DFT results

Crystal  Symmetry  System  Theory  Remark  Result  observed
NiAs-type TiSe  -  +1% biaxial strain in the (11-20) plane  r2SCAN+rVV10  -  atomic volume 17.2 Å³/atom  unstrained TiSe (P63/mmc): volume 17.06 Å³/atom (diffraction)
V$_3$N (vanadium nitride)  P6$_3$22, hexagonal  -  DFT (PBEsol)  without LO-TO splitting  highest Γ-point phonon frequency 713 cm-1  -
MgZnGe$_2$As$_4$  I$\bar{4}$, tetragonal  -  DFT-LDA  doubtful: it includes the strain energy of another functional's geometry  ΔH$_{mix}$ relative to MgGeAs$_2$ (I$\bar{4}$2d) and ZnGeAs$_2$ (I$\bar{4}$2d) 12.81 meV per atom  -
MgInGa$_4$S$_8$ (magnesium indium gallium sulfide)  F$\bar{4}$3m, cubic  -  r2SCAN meta-GGA  without LO-TO splitting  highest Γ-point phonon frequency 380 cm-1  -